Calculated properties

Formula; Symmetry; Case; Method; Remark; Result; experimental value
hexagonal Sc₃CoAl₃SiGe; P6̄; -; SCAN; -; near-Fermi-level density of states (DOS, window half-width ≈ 0.4 eV) 0.325 states/eV per atom; -
In2LuAlSe4S2; P1; -; EV93; -; directionally averaged hole effective mass (harmonic mean) 0.796 m₀; -
wurtzite-derived Mg2SbN3; Cmc21; -0.8% uniaxial strain along [001]; PBEsol; -; cell volume per atom 13.5 Å³ per atom; -
CsRbNaAlH6; F-43m; -; HSE06+BSE; -; "lowest direct exciton binding energy 0.565 eV; refractive index n at 589 nm with electron-hole interaction 2.030"; -
hexagonal TaAu₂; P6₃/mmc; -; HSE06; without LO-TO splitting; ω_max(Γ) 170 cm-1; -
TaRuC; P-62m; on the lattice of ZrRuC; LAK; -; near-Fermi-level density of states (DOS, window half-width ≈ 0.2 eV) 0.543 states/eV per atom; -
orthorhombic BaCaAu₄Si₄; Cmmm; -; r2SCAN; -; "cell parameter a 6.280 Å; b-axis lattice constant 10.11 Å; lattice parameter c 6.331 Å; theoretical density 8.901 g cm⁻³; average distance from each atom to its closest neighbor 2.651 Å"; -
BaSi2; P6/mmm; -; PBEsol; without LO-TO splitting; ω_max(Γ) 439 cm-1; BaSi2 (orthorhombic, Pnma): highest zone-centre phonon = 486 cm⁻¹ (film, Raman microscopy)
trigonal Pt₄S₃Se₅; P3m1; -; HSE06+D3(BJ); doubtful: it relaxed to a cell whose proportions differ from the given one's by over 8%; cell volume per atom 18.2 Å³ per atom; -
tetragonal CaRuCoAs₂; I4̄m2; -; HSE06; doubtful: it relaxed to a cell whose proportions differ from the given one's by over 8%; lowest zone-center optical phonon frequency (negative if imaginary) 152.7 cm-1; -
NiMoF6; R-3; -; HSE06; -; net magnetic moment μ 0.00 μB per atom; -
rhombohedral YInSe₃; R3c; -; r²SCAN+D3(BJ); doubtful: it includes the strain energy of another functional's geometry; heat of formation -1.39 eV/atom; -